First-principles data

Mo [Im-3m] was studied in PBE, where its volume equals 15.7 Å³ per atom. Measurements on it find a volume of 15.59 Å³/atom (diffraction).
LaLuO₃ [No. 140] was studied in vdW-DF-cx, where its volume equals 14.4 Å³ per atom.
Within SevenNet-l3i5 (machine-learned potential), Na2NiO2 [P-3m1] is found to have a volume of 16.5 Å³ per atom. In the lab, Na2NiO2 (Cmc21) shows a volume of 11.84 Å³/atom (diffraction).
Ba₂ZrTiO₆ [No. 25] (uniaxial [100] strain of -1.6%) was studied in rigid-ion Morse (force field) (remark: doubtful), where its volume equals 13.7 Å³ per atom.
Ti2RuCu [P21/m] was studied in LDA, where its volume equals 13.9 Å³ per atom.
Within PBE+D3(BJ), BiAsSb₆Se₁₂ [No. 6] (-1% (001) biaxial strain) is found to have a volume of 25.8 Å³ per atom.
Within MACE-MPA-0 (machine-learned potential), Pb₂ZrSnO₆ [No. 107] (-0.5% (001) biaxial strain) is found to have a volume of 14.6 Å³ per atom.
Within MACE-MPA-0+D3(BJ) (machine-learned potential), ordered AlSb₀.₂₅P₀.₇₅ [No. 215] (uniaxial [001] strain of +1%) is found to have a volume of 22.0 Å³ per atom.
Within r²SCAN, AlPO₄ [No. 82] is found to have a volume of 15.4 Å³ per atom. Experiment gives it a volume of 12.94 Å³/atom (diffraction).
Within PBE, La₂Os₂Co [No. 64] is found to have a volume of 21.8 Å³ per atom.
Within PBEsol, Al2Ga2P2AsSb [Cm] (-0.5% biaxial strain in the (100) plane) is found to have a volume of 22.7 Å³ per atom.
Within MACE-MPA-0 (machine-learned potential), Sn₂PbSi [No. 160] (uniaxial [0001] strain of -1%) is found to have a volume of 32.6 Å³ per atom.
Within PBEsol, CoNiSnS₄ [No. 8] is found to have a volume of 17.7 Å³ per atom.
SnPbO₂ [No. 99] was studied in LDA, where its volume equals 18.0 Å³ per atom.
Within PBE, ScTaPd₂Sn₂ [No. 160] is found to have a volume of 20.9 Å³ per atom.
Within PBE+D3(BJ), ordered Sb₂Te₀.₇₅Se₂.₂₅ [No. 6] (uniaxial [010] strain of +1%) is found to have a volume of 27.7 Å³ per atom.